First-principles data

formula	space group	system	method	remark	volume [Å³/atom]	measured
CsRbBr2	P-3m1	-	GGA-PBE	-	47	-
Ti4CN3	Cmmm, orthorhombic	biaxially strained by -0.5% in the (100) plane	GGA-PBE	-	10	-
4H-germanium	-	initial structure: P63/mmc	Tersoff (force field)	-	23	Ge (Fd-3m): volume 22.63 Å³/atom (298 K, diffraction)
Ag2PdSn	Pm	-	CHGNet 0.3.0 (machine-learned potential)	doubtful: it relaxed to a cell whose proportions differ from the given one's by over 8%	19	-
lead tetrafluoride (PbF4)	I4/mmm, tetragonal	P = 2 GPa	MACE-MPA-0+D3(BJ) (machine-learned potential)	-	14	PbF4 (I4/mmm) at ambient pressure: volume 14.48 Å³/atom (diffraction)
BeZnS2 (beryllium zinc sulfide)	P3m1, trigonal	-	optB88-vdW	-	17	-
ZrGeSi2O8	I-4, tetragonal	-	SevenNet-0+D3(BJ) (machine-learned potential)	-	9	-
B2 RuAl	Pm-3m	-	GGA-PBEsol	-	13	volume 13.39 Å³/atom (diffraction)
indium(III) fluoride (InF3)	R-3c, rhombohedral	-	CHGNet 0.3.0 (machine-learned potential)	-	15	volume 15.19 Å³/atom (diffraction)
Mn2SSe	R-3m	+1.5% biaxial strain in the (0001) plane	GGA-PBEsol	-	17	-
TiTaNbC3 (titanium tantalum niobium carbide)	I4mm, tetragonal	biaxially strained by -0.8% in the (001) plane	GGA-PBEsol	-	11	-
IrO2	P42/mnm	-	optB88-vdW	-	11	volume 10.68 Å³/atom (diffraction)
orthorhombic tridymite (silicon dioxide)	C2221, orthorhombic	-0.75% uniaxial strain parallel to [100]	rigid-ion Morse (force field)	-	15	unstrained SiO2 (C2221): volume 15.08 Å³/atom (diffraction)
TaWSe3Te	P3m1, trigonal	-	rVV10	-	23	-
HfZr2NbO8 (hafnium zirconium niobium oxide)	Pmm2, orthorhombic	-	CHGNet 0.3.0 (machine-learned potential)	-	11	-
ordered Ge0.25Sn0.75O2	Cmmm, orthorhombic	-	rigid-ion Morse (force field)	-	11	-
L10 NiMn	P4/mmm, tetragonal	-	CHGNet 0.3.0 (machine-learned potential)	-	12	volume 11.89 Å³/atom (diffraction)
RuFeSi4 (ruthenium iron silicide)	R-3m, rhombohedral	-	GGA-PBE	-	14	-
cubic HfO2	Fm-3m	-	GGA-PBE	-	11	volume 11.15 Å³/atom (diffraction)
CoNiGe2 (cobalt nickel germanide)	Pmn21, orthorhombic	-	BLYP	-	14	-
PbCaNbSnO6	F-43m	-	SevenNet-0 (machine-learned potential)	-	14	-
ordered ZrBr2.5Cl1.5	P1, triclinic	-	PBE+D3(BJ)	-	31	-
BaPbSn2O6 (barium lead tin oxide)	P4/mmm, tetragonal	-	MACE-MPA-0 (machine-learned potential)	-	14	-
intermetallic RhPtAl2	P4/mmm, tetragonal	biaxially strained by -0.75% in the (001) plane	PET-MAD-S 1.6 (machine-learned potential)	-	14	-